Calculated properties

- chalcopyrite ZnGeSb₂: PET-OMAD-S (machine-learned potential) bulk modulus B_0 49 GPa
- Rb₂CdZnF₆ (Fm3̄m, cubic): PET-MAD-S 1.6 (machine-learned potential) lowest zone-center optical phonon frequency (negative if imaginary) 71.62 1/cm, direction-averaged lattice contribution to the thermal conductivity at 300 K 1.998 W m-1 K-1, direction-averaged lattice contribution to the thermal conductivity at 300 K with every element isotopically pure 2.004 W m-1 K-1
- InMoO4F (C2/m): GGA-PBEsol (remark: doubtful) effective mass of electrons 2.32 m_e
- SnSiSe4 (P-1): r²SCAN+D3(BJ) volume 24 Å3/atom
- SrAu₂Sn (R3̄m, rhombohedral): GGA-PBEsol lowest zone-center optical phonon frequency (negative if imaginary) 50.18 1/cm, phonon resistivity ρ_ph perpendicular to c at T = 300 K 21.63 micro-ohm cm, 300 K lattice-scattering resistivity along c 148.0 micro-ohm cm, λ 0.965, electron mean free path (EMFP) at 300 K 5.308 nm
- MgRuPtAl (F4̄3m, cubic): r2SCAN meta-GGA volume 14 Å3/atom
- GaAl₂N₃ (I4/mmm, tetragonal), pressure: 5 GPa: GGA-PBEsol volume 9 Å3/atom
- KRuF₆ (P312, trigonal): r2SCAN meta-GGA (remark: without LO-TO splitting) top zone-centre optical mode 656 1/cm
- InGaCdO₄ (R3m, rhombohedral): DD-RSH-CAM calculated energy gap 3.0 eV
- Sn3PbS8 (P422): SOGGA density of electronic states g(E) within roughly 0.4 eV on either side of the Fermi level 0.071 states/eV per atom
- Pb₃CdSSe₃ (Imm2, orthorhombic), under biaxial strain of -0.5% in the (001) plane: r²SCAN+rVV10 (remark: without LO-TO splitting) top zone-centre optical mode 218 1/cm
- ScRh₂Ag (P4/mmm, tetragonal): r2SCAN meta-GGA room-temperature resistivity 30 micro-ohm cm
- Cr₂S₃ (R3̄c, rhombohedral): LC-ωPBE net magnetic moment μ 1.2 μB/atom
- SrTa₂O₆ (P3̄1m, trigonal), in the unit cell of BaTa₂O₆: N12-SX calculated energy gap 6.1 eV; vs expt.: unstrained SrTa2O6 (Pnma): band gap 4.4 eV (powder, diffuse-reflection absorption spectroscopy)
- ZrTi₂CuIn₂ (I4/mmm, tetragonal): AM05 (remark: doubtful: it includes the strain energy of another functional's geometry) E_form -0.2 eV/atom
- HfW₃ (P4/mmm, tetragonal), in the unit cell of HfNb₃: HSE06 hybrid DFT density of electronic states g(E) within roughly 0.2 eV on either side of the Fermi level 0.877 states/eV per atom, Fermi velocity averaged over the Fermi surface 5.232 10⁵ m/s